Simulation summary

* LiH (space group Fm-3m, #225): PET-OMAD-S (machine-learned potential) Hill shear modulus 37.62 GPa, Hill Young's modulus E_H 84.55 GPa, elastic tensor component C11 87.13 GPa, elastic tensor component C12 12.63 GPa, elastic tensor component C44 37.86 GPa, Poisson's ratio ν_H in the Hill approximation 0.124; vs measured: shear modulus = 35.6 GPa (polycrystal, 298 K, 7Li isotope, ultrasound), Young's modulus = 77.6 GPa (polycrystal, 298 K, 7Li isotope, ultrasound), C11 = 67.5 GPa (NaCl type, single crystal, 298 K, 7Li isotope, ultrasonic), C12 = 14.8 GPa (NaCl type, single crystal, 298 K, 7Li isotope, ultrasonic), C44 = 45.01 GPa (single crystal, 298 K, natural Li isotopes, adiabatic), Poisson's ratio = 0.089 (powder, ultrasonic pulse-echo)
* VCo4Si10 (space group I4/mmm, #139): PBE density of states N(E) averaged over approximately E_F ± 0.4 eV 0.404 states/eV per atom, spin polarization near the Fermi level 7.51 %
* W4Ge3Si5 (space group Cm, #8): revPBE (remark: doubtful: it includes the strain energy of another functional's geometry) ΔE_f -0.1 eV atom⁻¹
* CsLaTi2Se6 (space group P-6m2, #187): LAK density of states N(E) averaged over approximately E_F ± 0.2 eV 0.287 states/eV per atom
* chalcopyrite BeGeP2, [001] axis strained uniaxially by +1.5%: PBEsol unit-cell edge length a 5.154 Å, c-axis length 10.55 Å, theoretical density 3.404 g/cm³, average nearest-neighbor distance ⟨d_NN⟩ 2.210 Å, shortest center-to-vertex distance in the Ge coordination polyhedron 2.338 Å, distance from germanium to the furthest atom in its first coordination sphere 2.338 Å
* LiZnF3 (space group Cmcm, #63), 16 GPa: LDA theoretical energy band gap 4.6 eV
* PdNiSi4 (space group R-3m, #166): PBE density of states N(E) averaged over approximately E_F ± 0.2 eV 0.343 states/eV per atom
* Fe2PtNi (space group Pmmm, #47), [010] axis strained uniaxially by +1.2%: PBEsol atomic volume 12 Å³ per atom
* Cd3Mn2Te5 (space group R-3m, #166), [11-20] axis strained uniaxially by +1.5%: MACE-MPA-0 (machine-learned potential) (remark: not the ground state) strain energy 0.877 meV atom⁻¹, uniaxial stress σ (positive in tension) 0.685 GPa
* SiGeN2O (space group Cc, #9): r2SCAN (remark: doubtful) hole effective mass (harmonic mean over directions) 5.138 m_0
* MgS (space group P63mc): PBE theoretical density 2.024 g/cm³, average nearest-neighbor distance ⟨d_NN⟩ 2.466 Å, unit-cell edge length a 4.034 Å, c-axis length 26.24 Å, mean Mg-site bond distance (CN = 4) 2.467 Å; vs measured: MgS (cubic, Fm-3m): density = 2.68 g/cm³ (298 K)
* YSc2InN4 (space group R3m, #160), under biaxial strain of -1.2% in the (0001) plane: MACE-MPA-0+D3(BJ) (machine-learned potential) strain energy 4.816 meV atom⁻¹, direction-averaged in-plane stress σ_ip (positive for tension) -5.307 GPa